DFT results

Formula	Symmetry	System	Theory	Result	experiment
Ba3GeCl2	Immm	no spin	HSEsol	formation energy from the elements -1.68 eV atom⁻¹	-
Th2Pt3Si	P-1	-	r2SCAN	net magnetic moment μ 0.00 Bohr magnetons per atom	-
V₃Mg₅O₈	C2	-	r²SCAN+U	formation energy from the elements -2.70 eV atom⁻¹	-
zirconium nitride bromide (ZrNBr)	Pmmn	-	r²SCAN+D3	atomic volume 21.5 Å^3/atom	volume = 21.37 Å³/atom (diffraction)
Sn₂KCl₅	I4/mcm	-	r²SCAN+rVV10	shear modulus G 11 GPa; Young's modulus E 28 GPa	-
AgAsSe₂	R3m	-	r²SCAN+rVV10	net magnetic moment μ 0.00 Bohr magnetons per atom	-
chromium monoboride (CrB)	Pnma	-	PBE	crystal density 6.22 g cm⁻³; energy relative to competing phases 36 meV/atom; cohesion energy 5.68 eV atom⁻¹; electronic DOS g(EF) 0.82 per eV per atom	CrB (orthorhombic, Cmcm): density = 6.11 g/cm³ (X-ray density)
AuLi₃Na₂S₃	Cccm	-	r2SCAN	electronic contribution to the dielectric constant from r2SCAN 4.24	-
MgFe3O6	R3	-	r²SCAN+U	formation energy from the elements -1.84 eV atom⁻¹	-
InSiSe₃	C2/m	-	r2SCAN	electronic contribution to the dielectric constant from r2SCAN 7.50	-
Na₂C₆O	P3̄m1	-	r²SCAN+rVV10	atomic volume 12.0 Å^3/atom	-
Th₃Si₅	P6̄2m	-	PBE, from the elastic constants	longitudinal elastic wave velocity of the polycrystalline aggregate 4.87 km s⁻¹; vt (polycrystal) 2.97 km s⁻¹; elastic Debye temperature 348 K	-
CrCd₄Te₅	I4̄	-	PBE	crystal density 5.41 g cm⁻³; energy relative to competing phases 97 meV/atom; cohesion energy 2.23 eV atom⁻¹; electronic DOS g(EF) 0.46 per eV per atom	-
PdCaCl₆	R3	-	r²SCAN+rVV10	reaction energy for Cl₂ evolution 0.57 eV per molecule; first-stage gravimetric Cl₂ release capacity 9.9 %	-
PbRb₂O₃	Cmc2₁	-	r²SCAN+rVV10	computed direct band gap 1.90 eV	-
BeRh₆HfSc	F4̄3m	-	r2SCAN	crystal density 10.94 g cm⁻³; energy relative to competing phases 36 meV/atom; cohesion energy 5.92 eV atom⁻¹; electronic DOS g(EF) 0.54 per eV per atom	-